tetragonal SrTiO3 [I4/mcm], (100) surface, 5.5 Å film by DFT-PBEsol -> ionisation energy 5.58 eV; vs expt.: SrTiO3 (cubic perovskite, Pm-3m): ionisation energy = 7.5 eV ((001) face, photoelectron spectroscopy)
NaC (disodium acetylide) [I4_1/acd], (110)-oriented surface, film 11.9 angstroms in thickness by LAK -> ionisation energy 5.23 eV
LiBiSeTe [Pmn2_1], (100)-oriented surface, film 4.4 angstroms in thickness by rev-vdW-DF2 -> ionisation energy 5.00 eV
Ba2CuO3 [Immm], (010)-oriented surface, film 8.2 angstroms in thickness by DFT-PBEsol -> ionisation energy 3.15 eV
Si3N4 (trisilicon tetranitride), (0001)-cut slab, ≈7 Å thick, N → Sb substitution at the outermost N sites by revTPSS -> ionisation energy 5.27 eV
BiSbTe3, two-dimensional crystal by PBE+D3(BJ) (remark: doubtful) -> ionisation energy 5.26 eV
Zr2IrAuSn2 [R3m], (11-20)-oriented surface, film 4.5 angstroms in thickness by DFT (LDA) -> ionisation energy 4.16 eV
ε-gallium monotelluride, two-dimensional crystal, N = 3 layers by PBEsol+D3 -> ionisation energy 4.63 eV; vs expt.: GaTe (C2/m): ionisation energy = 4.95 eV
AlCl3 (aluminium trichloride) [C2/m], two-dimensional crystal, N = 4 layers by PBE0@PBE -> ionisation energy 9.15 eV
Li6TeO6 [R-3], (10-11) surface, 10.0 Å film by HSE06@PBE -> ionisation energy 6.33 eV
wurtzite mercury(II) telluride, (10-10)-oriented surface, film 15.9 angstroms in thickness by DFT-r2SCAN -> ionisation energy 5.07 eV; vs expt.: HgTe (F-43m): ionisation energy = 5.5 eV (photoelectric threshold)
InP (indium monophosphide), (110)-cut slab, ≈8 Å thick, P → As substitution at the outermost P sites by DFT-r2SCAN -> ionisation energy 5.25 eV
In2AlAs3 [P3m1], (11-20) surface, 6.4 Å film by DFT-HSE06 -> ionisation energy 5.50 eV
Ge2Si3 [C2/m], (001) surface, 10.7 Å film, hydrogen-capped by DFT-PBE -> ionisation energy 4.88 eV
lonsdaleite (carbon) [P6_3/mmc], (10-10)-oriented surface, H-terminated 8.7 Å slab by PBE0@PBE -> ionisation energy 4.02 eV
baddeleyite (zirconium(IV) oxide), (010)-oriented surface, film 10.4 angstroms in thickness by optB86b-vdW -> ionisation energy 3.70 eV
KNbS2 [P63/mmc], (11-20) surface, 8.5 Å film by DFT-PBE -> ionisation energy 2.27 eV
claudetite (arsenious oxide), two-dimensional crystal, 1 layer thick by PBE+D3(BJ) -> ionisation energy 6.06 eV
GaAl2P3 [I-4m2], (100) surface, 7.8 Å film by DFT-PBE -> ionisation energy 5.64 eV
MgZn2O3, (010) film, about 15 Å thick ({110} on the underlying cubic axes), with Co for the outermost Zn by DFT-r2SCAN -> ionisation energy 5.31 eV
wurtzite aluminium nitride, (10-10)-oriented surface, film 13.6 angstroms in thickness by DFT-PBE -> ionisation energy 5.64 eV; vs expt.: AlN (P63mc): ionisation energy = 9.5 eV (air-exposed epitaxial film, unchanged after sputter and anneal, synchrotron ARUPS)
tetradymite-type Sb2SeTe2 [R-3m], sheet, 3 layers by PBE+D3(BJ) -> ionisation energy 4.65 eV
galena (lead monosulfide) [Fm-3m], (001)-oriented surface, film 6.0 angstroms in thickness by DFT-r2SCAN -> ionisation energy 4.66 eV; vs expt.: PbS (Fm-3m): ionisation energy = 5 eV (photoemission threshold)
Ga2SeS [P3m1], two-dimensional crystal, N = 2 layers by PBEsol+D3(BJ) (remark: doubtful) -> ionisation energy 5.25 eV
CdHgTe2 [Pmn2_1], (100)-oriented surface, film 6.9 angstroms in thickness by HSEsol -> ionisation energy 5.81 eV
Sn3SSe5, two-dimensional crystal by HSE06@PBE (remark: doubtful) -> ionisation energy 6.36 eV
Na3Li3Sb2 [P3m1], (11-20)-oriented surface, film 7.6 angstroms in thickness by HSE06@PBE -> ionisation energy 3.73 eV
LaAlO3 (lanthanum aluminium oxide) [I4/mcm], (100)-oriented surface, film 10.8 angstroms in thickness by DFT-PBE -> ionisation energy 6.13 eV
In3PAsSb [Imm2], (100)-oriented surface, film 6.6 angstroms in thickness by DFT-PBEsol -> ionisation energy 4.65 eV
In5N2As3 [R3m], (11-20)-oriented surface, film 7.9 angstroms in thickness by DFT-PBEsol -> ionisation energy 4.94 eV
NbVO5 [Cm], (010)-oriented surface, film 5.5 angstroms in thickness by DFT-PBEsol -> ionisation energy 6.54 eV
LiGaS2 (lithium gallium disulfide), (11-20)-cut slab, film thickness ~8 Å, plane indexed on the ordered lattice, Te replacing the outermost S atoms by PBE0@PBE -> ionisation energy 6.79 eV